Simulation summary

compound & space group & system & method & remark & result & experiment \\
\hline
Pd3P2S8 & P-3m1 & sheet, 3 layers & PBE+D3(BJ) & - & mean NN distance 2.111 Å; geometric thickness (center to center of the outermost atoms) 23.34 Å; average interlayer distance d 7.303 Å & - \\
CsK$_{3}$Hg$_{4}$Sb$_{4}$ & P2/m & - & PBEsol+D3 & doubtful: it relaxed to a cell whose proportions differ from the given one's by over 8% & bulk modulus B$_{0}$ 26 GPa & - \\
CaNi2Si2 & I4/mmm & (100) surface, 8.0 Å film & DFT (LDA) & doubtful: it includes the strain energy of another functional's geometry & E$_{surf}$ 1.7 J m⁻² & - \\
Li$_{2}$O & Fm$\bar{3}$m & - & PBE+D3(BJ) & - & average volume per atom 8 Å³/atom & volume = 8.19 Å³/atom (diffraction) \\
Pd & - & thin film exposing the (001) face, approx. thickness 10 Å, Cu instead of the outermost Pd & WC & - & DOS within ~0.2 eV of E$_{F}$ 1.167 states/eV per atom & - \\
CaC2-type BaO$_{2}$ & - & - & PW91 & - & average volume per atom 17 Å³/atom & volume = 16.33 Å³/atom (diffraction) \\
Au$_{3}$Cu$_{2}$BiIn$_{2}$Sn & P3m1 & - & DFT (LDA) & - & calculated VBM–CBM gap 0.0 eV & - \\
ordered Zr$_{0.5}$Ti$_{0.5}$N & R$\bar{3}$m & neutral titanium monovacancy, 28-atom supercell, referenced to the pure elements & DFT (PBE) & - & formation enthalpy 2.9 eV & - \\
CoSe & P6$_{3}$/mmc & (10$\bar{1}$0) face, d$_{slab}$ = 6.2 Å & DFT (PBE) & doubtful: it includes the strain energy of another functional's geometry & E$_{surf}$ 0.5 J m⁻² & - \\
NaBiSn$_{2}$O$_{6}$ & R3 & - & mBJ & - & hole effective mass (harmonic mean over directions) 2.045 m_e & - \\
Ge2Si3 & C2/m & (001) surface, 10.6 Å film, hydrogen-capped & PBE0@PBE & - & E$_{vac}$ − E$_{CBM}$ 3.0 eV & - \\
stishovite (SiO$_{2}$) & P4$_{2}$/mnm & (110) face, d$_{slab}$ = 11.8 Å & DFT (LDA) & - & calculated VBM–CBM gap 3.9 eV & bulk SiO2 (P42/mnm): optical gap = 8.75 eV (single crystal, 290 K, optical absorption threshold) \\
B1 BaO & - & (001) face, d$_{slab}$ = 8.4 Å & RPBE & - & E$_{vac}$ − E$_{VBM}$ 3.0 eV & BaO (Fm-3m): ionisation energy = 5 eV (photoemission threshold) \\
SrCaSi & Pnma & (001) face, d$_{slab}$ = 18.0 Å & HSE06@PBE & - & calculated smallest direct gap 0.650 eV & - \\
ReMoS$_{2}$Se$_{2}$ & C2/m & free-standing 2D crystal, 2-layer-thick film & optB86b-vdW & - & vacuum work function 4.7 eV & - \\
RbMgH3 & Pm-3m & K substituting for Rb, 1 in 8 & TPSS & - & calculated widest DOS gap near the Fermi level E$_{F}$ 2.853 eV; calculated HOMO-LUMO gap 2.853 eV & - \\
CaGeN$_{2}$ & I$\bar{4}$2d & gallium dopant on a germanium site, substituted fraction x = 1/8 & DFT (PBE) & doubtful: it includes the strain energy of another functional's geometry & energy of substitution 1.1 eV & - \\
PbS$_{2}$ & I4/mcm & neutral sulfur monovacancy, S-rich case, periodic cell with 24 atoms & DFT (PBEsol) & - & formation enthalpy 0.6 eV & - \\
SnSb$_{2}$Te$_{4}$ & R$\bar{3}$m & free-standing 2D crystal, 2-layer-thick film & TPSS & - & E$_{vac}$ − E$_{VBM}$ 4.7 eV & - \\
CuInSTe & I2$_{1}$2$_{1}$2$_{1}$ & tin dopant on an indium site, x_Sn = 25% & PBE+D3 & - & calculated HOMO-LUMO gap 0.000 eV & - \\
KSbS$_{2}$ & C2/c & (001) face, d$_{slab}$ = 11.9 Å & HSE06@PBE & - & E$_{vac}$ − E$_{VBM}$ 5.2 eV & - \\
Zr$_{3}$Ti$_{4}$NbN$_{8}$ & Pm & - & MACE-MPA-0 (machine-learned potential) & - & bulk modulus B$_{0}$ 251 GPa & - \\
AgTlTe & Pnma & (010) face, d$_{slab}$ = 4.9 Å & DFT (PBE) & - & E$_{vac}$ − E$_{VBM}$ 3.7 eV & - \\
Mo2Se3Te & - & sheet & PBE0@PBE & doubtful & E$_{vac}$ − E$_{CBM}$ 2.8 eV & - \\